Computed values

HgGa2S4 (space group C2) by SevenNet-l3i5 (machine-learned potential) → volume 23.7 Å³ per atom [lab value: HgGa2S4 (I-4): volume = 22.21 Å³/atom (diffraction)]
Pd5NiGe3 (space group Amm2) by SevenNet-l3i5 (machine-learned potential) → volume 15.0 Å³ per atom
rhombohedral WZr2HfF12 (space group R-3m) by optB88-vdW → density of states within about 0.4 eV of the Fermi level 0.514 states/eV per atom
orthorhombic Co5Pt4Fe2Mn (space group Pmmm) by SevenNet-l3i5 (machine-learned potential) → shear modulus (Hill average) 90.65 GPa, Young's modulus (Hill average) 238.1 GPa, Poisson's ratio (Hill average) 0.313, longitudinal speed of sound in a polycrystal 4.958 km/s, transverse speed of sound in a polycrystal 2.586 km/s, elastic Debye temperature 369.4 K
monoclinic CdPbTe2 (space group C2/m), -1.5% biaxial strain parallel to (001) by MACE-MPA-0 (machine-learned potential) → energy relative to the unstrained cell 3.353 meV/atom, mean in-plane stress, positive in tension -1.143 GPa
orthorhombic TiZrSi2 (space group Pmn21) by DFT-PBE → volume 16.4 Å³ per atom
trigonal MoWB4 (space group P-3m1), P-3m1 configuration, 0% heteroatomic pairs by SCAN (remark: doubtful: it includes the strain energy of another functional's geometry) → energy relative to the P-3m1 order with 14% unlike pairs 1.919 meV/atom
MoReS4, sheet, -0.75% biaxial strain in its plane by DFT-PBEsol → computed band gap 0.00 eV
hexagonal ZnTe (zinc telluride) (space group P63mc) by DFT-PBEsol (remark: without LO-TO splitting) → top optical phonon 198 cm⁻¹ [lab value: ZnTe (zinc blende, F-43m): highest zone-centre phonon = 177 cm⁻¹ (single crystal, 300 K, off-resonance Raman)]
orthorhombic HfSi2O6 (space group C222), at 3 gigapascals by PET-OMAD-S (machine-learned potential) → volume 16.4 Å³ per atom
rhombohedral FeRuTi2O6 (space group R3) by DFT-PBEsol → lattice constant a 4.781 Å, lattice constant c 14.50 Å, density 6.052 g/cm³, mean distance to the nearest neighbour 1.934 Å, shortest distance from Ti to its first shell of neighbours 1.927 Å, longest distance from Ti to its first shell of neighbours 2.056 Å
tetragonal InAu2Zr2 (space group P4/mbm) by DFT-PBEsol → density of states within about 0.2 eV of the Fermi level 0.606 states/eV per atom
TiFe (space group Pm-3m) by DFT (LDA) (remark: doubtful) → density of states within about 0.2 eV of the Fermi level 0.306 states/eV per atom
Mg (space group Fm-3m) by DFT (r2SCAN) → density of states within about 0.2 eV of the Fermi level 0.426 states/eV per atom, mean Fermi velocity 11.79 10⁵ m/s, shear modulus (Hill average) 16.36 GPa, Young's modulus (Hill average) 43.13 GPa, elastic constant C11 48.19 GPa, elastic constant C12 35.20 GPa [lab value: Mg (P63/mmc): Young's modulus = 44.7 GPa; Mg (hcp, P63/mmc): shear modulus = 17 GPa]
NaAgCl2 (space group Amm2) by PBE+D4 → hole mass (harmonic mean over directions) 1.505 m_e
triclinic InYGeSiO7 (space group P1) by DFT-PBE → volume 13.4 Å³ per atom
orthorhombic ZrS2 (zirconium disulfide) (space group Pca21), +0.75% [100] uniaxial strain by DFT-PBEsol → volume 19.5 Å³ per atom
tetragonal V3ZrO8 (space group P-4m2) by DFT (r2SCAN) → density of states within about 0.4 eV of the Fermi level 0.445 states/eV per atom, spin polarisation near the Fermi level 99.94 %, largest spin moment on one atom 1.126 μB
W3MoSe8 (space group P-6m2) by rVV10 → volume 21.4 Å³ per atom
CoTe2 (cobalt ditelluride), 2D form, in-plane εxx = εyy = +1% by PET-OMAD-S (machine-learned potential) → energy relative to the unstrained cell 1.088 meV/atom, mean in-plane stress, positive in tension 0.443 N/m
rhombohedral HfSiC2 (space group R3m) by PET-OMat-S (machine-learned potential) (remark: doubtful: the cell is unstable against strain in DFT) → elastic constant C44 20.65 GPa, Poisson's ratio (Hill average) 0.349
ZrCo3B2 (space group P6/mmm) by AM05 → density of states within about 0.2 eV of the Fermi level 0.501 states/eV per atom
hexagonal Co4ScSi (space group P-6m2), under biaxial strain of +2.4% in the (0001) plane, other dimensions fixed by DFT-PBE (remark: doubtful) → energy relative to the unstrained cell 14.80 meV/atom
NaCl-type lithium bromide by r2SCAN+SOC → computed band gap 5.70 eV [lab value: band gap = 7.6 eV (NaCl structure)]